Simulation summary

We ran DFT-PBE on rock salt SiC (+1.2% uniaxial strain along [111]) (remark: without LO-TO splitting) and found that its top optical phonon is 369 cm-1. When unstrained SiC (3-layer polytype, F-43m) is measured, the highest zone-centre phonon is 795 cm⁻¹ (Raman).
When a two-dimensional structure of GeBiSbTe4 (+2% uniaxial strain in its plane, at right angles to a shortest lattice vector) is calculated with DFT-PBE, the electron affinity is 4.33 eV.
When Ca2TiPbO6 (calcium titanium lead oxide) (P4/mmm, No. 123) is calculated with DFT-PBE, the computed band gap is 0.44 eV.
When InGaO3 (R-3) (-1% biaxial strain in the (0001) plane) is calculated with DFT-PBE, the volume is 11.4 Å³/atom. In experiments on unstrained InGaO3 (P63/mmc), the volume is 11.42 Å³/atom (diffraction).
When TiPtS2Se2 (P2/m, No. 10) (on the lattice of HfPtS2Se2) is calculated with B3LYP, the computed smallest direct gap is 1.390 eV.
When SnSi4C5 (R3m) is calculated with MACE-MPA-0 (machine-learned potential), the elastic constant C44 is 101.5 GPa.
We ran DFT (LDA) on TaVSe5 (tantalum vanadium selenide) (Pm, No. 6) and found that its mean distance from the Se site to its first shell of neighbours is 2.548 Å.
We ran DFT (LDA) on AsGa2AlN4 (P-4m2) and found that its lowest optical phonon at the zone centre (negative if imaginary) is -171.8 cm⁻¹.